DFT results

| Crystal | Symmetry | Method | Theoretical bandgap [eV] | experimental value |
|---|---|---|---|---|
| sodium iodate (NaIO3) | Pnma | DFT-HSE06 | 5.11 | - |
| lanthanum orthoantimonate (LaSbO4) | C2/c | DFT-HSE06 | 4.27 | - |
| rubidium arsenate (Rb3AsO4) | Pnma | DFT-HSE06 | 5.32 | - |
| SrBi2Al2O7 | I4/mmm | DFT-r2SCAN | 3.00 | - |
| zincite (zinc oxide) | - | DD-r²SCANH with spin-orbit coupling | 3.35 | band gap = 3.2 eV (300 K) |
| zinc phosphorus trisulfide (Zn2P2S6) | C2/m | DFT-HSE06 | 3.12 | band gap = 3.3 eV (optical absorption) |
| ordered W0.5Mo0.5Te2 | P-6m2 | HSE06+D3 | 1.00 | - |
| zinc metavanadate (ZnV2O6) | Pbcn | DFT-HSE06 | 3.51 | ZnV2O6 (C2/m): band gap = 2.09 eV (powder, diffuse reflectance) |
| LiGa2SbSe2 | I-4m2 | DFT-HSE06 | 0.90 | - |
| potassium selenide (K2Se) | Pnma | DFT-r2SCAN | 2.54 | - |
| Al4AuCu | I4_1/amd | DFT-r2SCAN | 0.00 | - |
| Fe2ZrSi2 | I4/mmm | DFT-PBE | 0.00 | - |
| ordered Cs0.5Li0.5N3 | I-42d | G0W0 with spin-orbit coupling | 8.19 | - |
| Hg2Ag3Y3 | P-62m | r²SCAN+rVV10 | 0.00 | - |
| aluminum niobate (AlNbO4) | P2/c | DFT-HSE06 | 4.75 | - |
| rubidium hydride (RbH) | Cmcm | DFT-HSE06 | 3.61 | RbH (Fm-3m): band gap = 4.91 eV (powder, optical transmission) |